Simulation summary

1. SrLaInSn (F4̄3m, cubic): LDA calculated bandgap 0.00 eV
2. ScIn₃O₆ (Pmn2₁, orthorhombic): r²SCAN+D3(BJ)-ATM (remark: doubtful: it includes the strain energy of another functional's geometry) formation energy from the elements -2.19 eV atom⁻¹
3. CuCdAlS₃ (Cm, monoclinic), -1% biaxial strain parallel to (001): optB88-vdW atomic volume 21.1 Å³/atom
4. Gd₃ScO (Pm3̄m, cubic), -2.4% biaxial strain parallel to (001): rMS-RPBEl (remark: not the ground state) density of states N(E) averaged over approximately EF ± 0.2 eV 0.864 states/eV per atom, near-EF spin polarization -22.86 %, highest spin moment of any atom 7.001 μ_B
5. In₂TaAsO₈ (Cmmm, orthorhombic): SevenNet-l3i5 (machine-learned potential) bulk modulus B 171 GPa
6. Al3GaTe4 (Pm-3m): r2SCAN (remark: doubtful) ΔH_mix relative to GaTe (Fm3̄m) and AlTe (Fm3̄m) -7.512 meV atom⁻¹
7. ordered Si₀.₅Ge₀.₅ (P3m1, trigonal), under 4.5 GPa pressure: r2SCAN (remark: without LO-TO splitting) highest Γ-point phonon frequency 435 cm^-1 [measured: Si0.5Ge0.5 (diamond-type random alloy, Fd-3m): highest zone-centre phonon 490 cm⁻¹ (film, 300 K, Raman scattering)]
8. MgZn4S5 (I-4m2): r2SCAN atomic volume 20.2 Å³/atom
9. half-Heusler HfPdSn: PBEsol atomic volume 20.8 Å³/atom [measured: volume 20.83 Å³/atom (diffraction)]
10. SrMg₄Sc (F4̄3m, cubic): AM05 atomic volume 26.5 Å³/atom
11. YPd2Al (P63/mmc): PBEsol atomic volume 18.3 Å³/atom
12. Mg₃Hf₂TiZr₃Pd₃ (Cmm2, orthorhombic): r²SCAN+SOC formation energy from the elements -0.39 eV atom⁻¹
13. ordered GaSb₀.₇₅P₀.₂₅ (P4̄3m, cubic): rev-vdW-DF2 density of states N(E) averaged over approximately EF ± 0.4 eV 0.069 states/eV per atom
14. NbVPt₈ (Cmmm, orthorhombic), lattice parameters set to NbVAu₈ values: r2SCAN average nearest-neighbour interatomic distance 2.826 Å, average Pt-site bond length (12 nearest neighbors) 2.919 Å
15. Ba₂AuAs (Fm3̄m, cubic): MACE-MPA-0 (machine-learned potential) atomic volume 33.0 Å³/atom
16. CsNaMoCl6 (P312): TASK (remark: doubtful: the run may have ended in a false, metastable or unconverged electronic or spin state) calculated bandgap 0.00 eV
17. HfZr₂VN₄ (Pmmm, orthorhombic), lattice parameters set to HfZr₂TiN₄ values: r2SCAN net magnetization 0.27 Bohr magnetons per atom
18. Rb₂CaCl₂I₂ (I4/mmm, tetragonal), under 6 GPa pressure: r²SCAN+D4 (remark: without LO-TO splitting) highest Γ-point phonon frequency 409 cm^-1
19. BeAg2GeTe4 (I-42m), on the lattice of BeAg2SnTe4: PBEsol density of states N(E) averaged over approximately EF ± 0.2 eV 0.317 states/eV per atom
20. AgInRuH₆ (P312, trigonal): PBEsol (remark: without LO-TO splitting) highest Γ-point phonon frequency 1817 cm^-1
21. 4H-carborundum, +1% biaxial strain parallel to (101̄0): HSE06 calculated bandgap 3.02 eV [measured: unstrained SiC (4H, P63mc): band gap 3.3 eV]
22. NaAg₃HfS₄ (P4̄3m, cubic): MACE-MPA-0 (machine-learned potential) formation energy from the elements -0.76 eV atom⁻¹
23. HfSn₂O₆ (Cm, monoclinic): PBEsol atomic volume 13.1 Å³/atom
24. LaAgSi (I41md), +1.2% biaxial strain in the (001) plane: PET-MAD-S 1.6 (machine-learned potential) atomic volume 24.0 Å³/atom